Compound; Space group; System; Method; Remark; Result; expt.
CaCu3Ge (calcium copper germanide); P4mm; -; PET-OMat-S (machine-learned potential); -; mean atomic volume 17.3 A^3/atom; -
Sb2Se5; C2/c; -; r2SCAN; -; DOS within ~0.4 eV of EF 0.379 states/eV per atom; -
Mg2SeTe; I-42d; at 4.5 GPa; PBEsol; -; mean atomic volume 27.0 A^3/atom; -
LuGaO3 (lutetium gallium oxide); R32; -; PET-MAD-S 1.6 (machine-learned potential); without LO-TO splitting; highest Γ-point phonon frequency 635 cm^-1; -
HgSiSe; Pmn21; -; HSE03; doubtful: it relaxed to a cell whose proportions differ from the given one's by over 8%; mean atomic volume 26.3 A^3/atom; -
ZrRhBi intermetallic; F-43m; -; PBEsol; -; calculated band gap 1.07 eV; -
Li2SiO3; Cmc21; -; r2SCAN; -; mean atomic volume 9.7 A^3/atom; volume 9.84 Å³/atom (diffraction)
SrMg2Bi2 intermetallic; I4/mmm; under biaxial strain of +2% in the (001) plane, other dimensions fixed; PBEsol; -; wavenumber of the lowest-lying optical phonon at the Brillouin zone centre (negative if imaginary) 45.80 cm^-1; -
MnCuZn6 intermetallic; P4/mmm; biaxial ε∥ = -2%, (001) plane; HSE06; -; mean atomic volume 14.4 A^3/atom; -
Ga3SeS; P2/m; -; vdW-DF3-opt2; -; calculated band gap 0.00 eV; -
NbRu2Ni intermetallic; P4/mmm; -; r²SCAN+rVV10; -; "DOS within ~0.2 eV of EF 0.791 states/eV per atom; average Fermi velocity 4.455 10⁵ m/s"; -
Ga2Al2N3Sb; P3m1; at 5 GPa; r2SCAN; -; mean atomic volume 14.0 A^3/atom; -
NaAu intermetallic; Fm-3m; -; r2SCAN; -; mean atomic volume 25.7 A^3/atom; -
ScAu2Ga intermetallic; Fm-3m; -; PET-OMAD-S (machine-learned potential); -; wavenumber of the lowest-lying optical phonon at the Brillouin zone centre (negative if imaginary) 71.06 cm^-1; -
CaInGeH; P3m1; -; HSE06; -; wavenumber of the lowest-lying optical phonon at the Brillouin zone centre (negative if imaginary) 120.4 cm^-1; -
In3TaS4 (indium tantalum sulfide); I-43m; -; HSE06; without LO-TO splitting; highest Γ-point phonon frequency 438 cm^-1; -
HfSn2GeO8; C2/m; -; r2SCAN; -; "hole conductivity effective mass (directional harmonic mean) 1.616 m0; G_Hill 109.1 GPa; Young's modulus E in the Hill approximation 281.0 GPa; Poisson's ratio (Voigt–Reuss–Hill average) 0.288; isotropic aggregate VP 7.020 km s⁻¹"; -
Cd2Hg3Te5; R3m; -; N12; -; mean atomic volume 35.1 A^3/atom; -
Co3Si; P63/mmc; +2.4% uniaxial strain along [0001]; HSE06; -; wavenumber of the lowest-lying optical phonon at the Brillouin zone centre (negative if imaginary) 15.62 cm^-1; -
MgSnAs2; Pna21; -; HSE06; -; "mass density 4.388 g/cm^3; mean nearest-neighbour distance 2.607 Å; unit cell dimension a 7.371 Å; b lattice parameter 8.599 Å; lattice constant c 6.995 Å; mean bond length between the Sn site and its 4 nearest neighbours 2.613 Å"; -
InTe; P-6m2; -; r²SCAN+D3(BJ); -; mean atomic volume 36.0 A^3/atom; InTe (Fm-3m): volume 29.22 Å³/atom (diffraction)
Ti2RhPtGa2; P-6m2; -; rVV10; -; E_f -0.71 eV per atom; -
YScO3; Imma; -; r²SCAN+D3(BJ)-ATM; -; mean atomic volume 12.4 A^3/atom; -
Mo2O3 (molybdenum oxide); R-3c; +1% strain applied along the [11-20] axis; PBEsol; -; "DOS within ~0.2 eV of EF 0.160 states/eV per atom; energy difference ΔE with respect to the unstrained lattice 1.000 meV atom⁻¹; σ_uniaxial (tensile > 0) 3.079 GPa"; -